r2SCAN meta-GGA run on BiErPt in F-43m finished: ΔEf = -1.2 eV/atom
r2SCAN+SOC run on Ba2SrMg2As4 in C2/m finished: mean atomic volume = 29 A^3/atom
r2SCAN+rVV10 run on Nb4S3Se5 in P3m1, uniaxial strain ∥ [1-100]: +2.4%, transverse dimensions constant finished: density of states within about 0.4 eV of the Fermi energy = 0.711 states/eV per atom
DFT (PBEsol) run on chalcopyrite magnesium silicon phosphide, [100] axis strained uniaxially by +2% finished: computed energy gap = 1.1 eV; vs expt.: unstrained MgSiP2 (chalcopyrite, I-42d): band gap 2.34 eV (UV-vis-NIR transmittance)
DFT (PBEsol) run on 8H-silicon carbide, [1-100] axis strained uniaxially by +3% finished: E_strain = 13.01 meV atom⁻¹, uniaxial stress σ (positive in tension) = 13.35 GPa
DFT (PBEsol) run on NbAl2 in Cmmm finished: computed energy gap = 0.0 eV
HSE12s run on triiron aluminide in Fm-3m, (001) in-plane biaxial strain of -1% finished: mean atomic volume = 13 A^3/atom
SevenNet-0 (machine-learned potential) run on CoNiGa2 in P4/mmm finished: ΔEf = -0.3 eV/atom
DFT-LDA run on AlAsGaSb in Pmm2, (001) in-plane biaxial strain of -0.8% finished: mean atomic volume = 25 A^3/atom
r2SCAN+rVV10 run on HfSe10Zr4 in P-3m1 finished: ΔEf = -1.6 eV/atom
HSE06 hybrid DFT run on YAlSi2O7 in C2 finished: computed direct gap Eg,dir = 6.779 eV
PET-MAD-S 1.6 (machine-learned potential) run on As5P3 in P3m1 (remark: doubtful: it includes the strain energy of another functional's geometry) finished: ΔH_mix from the P-3m1 end members P and As = 30.78 meV atom⁻¹
r2SCAN meta-GGA run on Cd4S3Se in Pmm2 finished: mean atomic volume = 26 A^3/atom
HSE06 hybrid DFT run on AsCsK2O4 in I-42m, at 2.5 GPa finished: computed direct gap Eg,dir = 5.586 eV
DFT (PBEsol) run on Cd4Cu4As3P in I4mm finished: mean atomic volume = 17 A^3/atom
optB86b-vdW run on CGeSiSn5 in Pm finished: density of states within about 0.4 eV of the Fermi energy = 0.281 states/eV per atom
r2SCAN meta-GGA run on CsKRb2S2 in P-4m2 finished: density = 2.858 g/cc, mean nearest-neighbour (NN) spacing = 3.355 Å, unit-cell edge length a = 5.510 Å, unit-cell edge length c = 7.790 Å, average distance between Rb and its 4 nearest neighbours = 3.375 Å, average distance between Cs and its 4 nearest neighbours = 3.437 Å
PET-OMat-S (machine-learned potential) run on Cu2HfRb2S4 in C222 finished: lowest zone-center optical phonon frequency (negative if imaginary) = 48.53 cm⁻¹
HSE06 hybrid DFT run on CdMgS3Zn in R3m (remark: without LO-TO splitting) finished: ω_max(Γ) = 362 cm⁻¹
MACE-MPA-0 (machine-learned potential) run on Cs2Li4PSb in Pmm2 finished: bulk modulus K = 20 GPa
DFT-LDA run on Rb2ZrCl2Br4 in C2/m, -1% uniaxial strain along [010] finished: computed energy gap = 2.7 eV
HSE06 hybrid DFT run on CdO in Cmc21 finished: computed energy gap = 1.1 eV; vs expt.: CdO (Fm-3m): band gap 0.8 eV
HISS run on MoPt in Pmma, +3.6% shear strain between [010] and [001] finished: density of states within about 0.2 eV of the Fermi energy = 0.333 states/eV per atom, average Fermi velocity = 6.849 10⁵ m/s, E_strain = 9.090 meV atom⁻¹, stress in shear = 5.445 GPa
AFQMC run on BiOSe in I4/mmm finished: atomization energy per atom = 3.515 eV/atom
HSE06+D3 run on H5NBr2 in Imm2, at 4 GPa (remark: without LO-TO splitting) finished: ω_max(Γ) = 3292 cm⁻¹
PBEsol+DMFT run on Cd2TiSe2S2 in Fmm2 finished: computed energy gap = 1.4 eV
vdW-DF-C09 run on LiLu3Na2S6 in C2/m (remark: doubtful) finished: electron band mass = 0.46 mₑ
DFT (PBEsol) run on Cu2Ni3Y in P6/mmm finished: density of states within about 0.2 eV of the Fermi energy = 0.685 states/eV per atom, shear modulus (VRH average) = 70.83 GPa, aggregate Young's modulus Y (VRH) = 184.5 GPa, elastic tensor component C11 = 241.5 GPa, elastic tensor component C12 = 111.9 GPa, elastic tensor component C13 = 100.5 GPa
r2SCAN meta-GGA run on ZnO in P3m1, -1.2% biaxial strain in the (0001) plane finished: lowest zone-center optical phonon frequency (negative if imaginary) = 54.67 cm⁻¹
DFT-LDA run on argutite (germanium oxide), [001], [110] shear strain component = +1.5% finished: computed energy gap = 1.7 eV; vs expt.: unstrained GeO2 (rutile, P42/mnm): band gap 4.68 eV (10 K, optical absorption)
SG4 run on CdPSb in P1 finished: mean atomic volume = 25 A^3/atom
DFT (PBEsol) run on Ag4SnGe in P1 finished: mean atomic volume = 18 A^3/atom